DFT results

Task: estimate the vdW-DF-cx result for TiReSe4 (space group P-6m2) (at the lattice parameters of WReSe4).
Answer: net magnetization 0.00 μB/atom

Task: estimate the DFT-PBEsol result for Al5P2As3 (space group R3m).
Answer: m_e* 0.32 m_e

Task: estimate the DFT (LDA) result for La3FeAl2O9 (space group P4/mmm) (at a pressure of 8 GPa) (remark: doubtful: the k-mesh, or the interpolation on it, may be too coarse).
Answer: net magnetization 0.17 μB/atom

Task: estimate the DFT-r2SCAN result for Sn5Ge11 (space group P3m1) (at a pressure of 1 GPa).
Answer: atomic volume 26.1 A^3/atom

Q: What does SevenNet-0 (machine-learned potential) give for Sr2ZrPbO6 (space group P4/mmm) (remark: without LO-TO splitting)?
A: The highest phonon wavenumber at q = 0 (without LO–TO splitting) is 725 cm⁻¹.

Q: What does DFT (LDA) give for Al8As7Sb (space group Pm) (-1.2% uniaxial strain parallel to [010])?
A: The calculated smallest valence-to-conduction band gap at the same k-point is 1.122 eV.

Q: What does DFT-PBE give for SnSiO4 (space group Cmmm) (+1% uniaxial strain parallel to [100])?
A: The unit cell dimension a is 6.391 Å, the lattice parameter b is 6.510 Å, the cell length c is 2.965 Å, the ρ is 5.674 g/cm^3, the mean distance to the closest neighbouring atom is 1.861 Å and the shortest Si nearest-neighbour distance is 1.793 Å.

Q: What does SCAN give for RbPbI2Br (space group Pmmm) (at 8 GPa)?
A: The hole effective mass (harmonic mean over directions) is 0.179 m_e.

Experimentally, unstrained NaAlO2 (Pna21) has a refractive index of 1.566 (at 589 nm).
Q: What does DFT-PBE give for α-NaAlO2 (biaxially strained by -2.4% in the (0001) plane)?
A: The lowest optical-branch frequency at the BZ center (negative for an imaginary mode) is 198.6 cm⁻¹, the mean high-frequency relative permittivity is 2.926, the long-wavelength refractive index n_∞ averaged over polarisation directions is 1.710 and the birefringence (n_e − n_o) is -0.047.

Q: What does DFT-PBE give for Al2CS (space group R3m) (-3.6% biaxial strain in the (0001) plane)?
A: The relative change in the (0001) interplanar spacing is 1.487 %.

Task: estimate the DFT-r2SCAN result for CaNbO3 (space group Pm-3m) (at 20 GPa).
Answer: density of states within about 0.2 eV of the Fermi energy 0.211 states/eV per atom

Task: estimate the MACE-MPA-0 (machine-learned potential) result for GaAl2AsSb2 (space group Imm2) (at a pressure of 6 GPa).
Answer: lowest optical-branch frequency at the BZ center (negative for an imaginary mode) 63.39 cm⁻¹

Task: estimate the optB88-vdW result for TaWS4 (space group P-6m2) (biaxially strained by -1% in the (0001) plane).
Answer: density of states within about 0.2 eV of the Fermi energy 0.396 states/eV per atom, E_strained − E_unstrained 3.432 meV/atom and half-trace of the in-plane stress tensor (compression negative) -2.864 GPa

Q: What does DFT-PBEsol give for LuInGa2O6 (space group P-3m1)?
A: The hole effective mass (harmonic mean over directions) is 2.341 m_e.

Q: What does SevenNet-l3i5 (machine-learned potential) give for YLu2AlN4 (space group R3m)?
A: The bulk modulus is 179 GPa.

Task: estimate the Stillinger-Weber (force field) result for Zn8S5Se3 (space group P3m1) (+2% uniaxial strain along [1-100]).
Answer: E_strained − E_unstrained 2.175 meV/atom and axial stress under uniaxial loading (tensile positive) 1.688 GPa

Q: What does DFT (LDA) give for HfSnPtSe6 (space group P3m1)?
A: The heat of formation is -0.68 eV/atom.

Q: What does DFT-PBEsol give for Pb4SSeTe2 (space group Pmm2) (+0.8% biaxial strain in the (010) plane)?
A: The calculated smallest valence-to-conduction band gap at the same k-point is 0.237 eV.

Task: estimate the MACE-MPA-0 (machine-learned potential) result for Na4Au3 (space group Cmmm) (+1% biaxial strain parallel to (001), zero out-of-plane strain).
Answer: E_strained − E_unstrained 0.855 meV/atom and half-trace of the in-plane stress tensor (compression negative) 0.597 GPa

As measured, ScAg (Pm-3m) has a volume of 19.86 Å³/atom (diffraction).
Q: What does SCAN give for B2 ScAg?
A: The atomic volume is 19.6 A^3/atom.

In experiments on RbI (Fm-3m), the optical gap is 5.7 eV (lowest absorption peak).
Q: What does RPBE give for B1 RbI?
A: The calculated smallest valence-to-conduction band gap at the same k-point is 3.881 eV.

Task: estimate the rev-vdW-DF2 result for Al2B4N5Sb (space group Amm2).
Answer: density of states within about 0.4 eV of the Fermi energy 0.158 states/eV per atom

Experiment gives SiC (P3m1) a = 3.08, c = 47.85 Å (19H). Experiment gives SiC (hexagonal, P63mc) a density of 3.21 g/cm³ (293 K).
Q: What does DFT-PBEsol give for 18H-SiC?
A: The unit cell dimension a is 3.080 Å, the cell length c is 45.36 Å, the ρ is 3.216 g/cm^3, the mean distance to the closest neighbouring atom is 1.886 Å, the shortest Si nearest-neighbour distance is 1.885 Å and the longest Si–neighbour distance in the first coordination sphere is 1.895 Å.

Q: What does PBE0@PBE give for PbCl2-type BaI2 (+4.5% biaxial strain parallel to (001), zero out-of-plane strain)?
A: The calculated smallest valence-to-conduction band gap at the same k-point is 5.313 eV.

Task: estimate the DFT-HSE06 result for K2ClBr (space group C2/m) ([100]–[010] shear strain: +6.75%).
Answer: calculated smallest valence-to-conduction band gap at the same k-point 5.816 eV

When YNbO4 (C2/c) at ambient pressure is measured, the optical gap is 4.3 eV (luminescence excitation spectrum).
Task: estimate the DFT-PBEsol result for YNbO4 (space group P-4m2) (at a pressure of 12 GPa).
Answer: calculated band-gap energy 1.58 eV

Task: estimate the WC result for Ni3Pt (space group P-6m2) (at the lattice parameters of Ni3Fe).
Answer: calculated band-gap energy 0.00 eV

Q: What does rev-vdW-DF2 give for PdAu (space group R-3m) (+2.4% uniaxial strain along [1-100])?
A: The Fermi-surface average of v_F is 4.822 10⁵ m/s, the E_strained − E_unstrained is 3.140 meV/atom and the axial stress under uniaxial loading (tensile positive) is 2.549 GPa.

Q: What does PBE+D3(BJ) give for MoSnSe4 (space group P-6m2)?
A: The density of states within about 0.2 eV of the Fermi energy is 0.304 states/eV per atom.

Task: estimate the DFT (LDA) result for Ti8CN3 (space group C222) (at 12 GPa).
Answer: atomic volume 11.6 A^3/atom

Q: What does revTPSS give for PtCu5 (space group Cmmm) (+2% uniaxial strain parallel to [001])?
A: The density of states within about 0.2 eV of the Fermi energy is 0.315 states/eV per atom.

Task: estimate the DFT-PBEsol result for EuGe2-type SrGe2.
Answer: heat of formation -0.54 eV/atom